At the HSE06 level, Ga₄HgSb₄Se [#160] shows a calculated least direct gap of 0.46 eV, a density of 5.98 g/cm³ and an energy above competing phases of 6 meV/atom.
At the r2SCAN+U level, Mn₂MoO₄ [#227] shows a formation energy of -1.89 eV per atom.
According to PBE, Zr3Pt3In2Te [Imm2] has a calculated least direct gap of 0.72 eV.
At the r2SCAN+U level, FeLiO₉P₃ [#1] shows a formation energy of -2.33 eV per atom.
According to r2SCAN+rVV10, under hydrostatic pressure, F₅Pa [#97] has a bulk modulus under hydrostatic pressure of 162 GPa.
At the r²SCAN level, AsPd₆Sn₂ [#189] shows a volume of 16.5 Å³ per atom.
At the r2SCANh level, ordered Mg₀.₅Cd₀.₅Se [#26] shows a calculated least direct gap of 2.68 eV, a density of 4.46 g/cm³ and an energy above competing phases of 2 meV/atom.
At the r²SCAN level, CuMg3O4 [C2/m] shows a volume of 9.4 Å³ per atom.
According to HSE06, BeLiP [#186] has a calculated band gap of 2.18 eV.
At the derived from G0W0 with the Wannier-Mott model (from r2SCAN) level, LiZnN [F-43m] shows a calculated mismatch between the optical gap and 3.1 eV of 1.15 eV.
According to HSE06, orthorhombic CdP₂ has a calculated least direct gap of 2.43 eV. Experiment gives CdP2 (P43212) a band gap of 2.02 eV (single crystal, 293 K).
At the HSE06 level, Br₂O₂U [#62] shows a calculated band gap of 2.65 eV.
At the HSEsol level, HgS₄SnTl₂ [#121] shows a formation energy of -0.38 eV per atom.
At the r²SCAN level, CuFe₂NaS₄ [#7] shows a volume of 20.1 Å³ per atom.
At the r²SCAN level, Pb2O3 [P6322] shows a volume of 18.1 Å³ per atom. Measurements on Pb2O3 (P21/c) find a volume of 15.28 Å³/atom (diffraction).
According to r2SCAN+rVV10, CsNaSe₅Sn₂ [#5] has a volume of 30.4 Å³ per atom.
At the r2SCAN+rVV10 level, KCrIBr2 [P4/mbm] shows a calculated band gap of 0.00 eV.
At the r²SCAN level, Cu₂La₂O₅ [#55] shows a formation energy of -2.39 eV per atom.
At the r2SCAN+U fit to orders, Monte Carlo level, F₆LiMn₂ [#1] shows a Néel temperature by the fit to orders of 192 K.
At the r2SCAN+rVV10 level, CuCl2 [Pca21] shows a net magnetic moment of 0.00 μB per atom.
According to HSE06, AsMn₂RbS [#62] has a calculated band gap of 2.11 eV.
According to r2SCAN+rVV10, AsBrHg₃Te [#143] has a formation energy of -0.18 eV per atom.
According to r2SCAN+rVV10, K3Mo2Br9 [P63/m] has a calculated least direct gap of 2.26 eV.
At the PBEsol level, Be₅H₁₁Li [#20] shows a density of 0.79 g/cm³.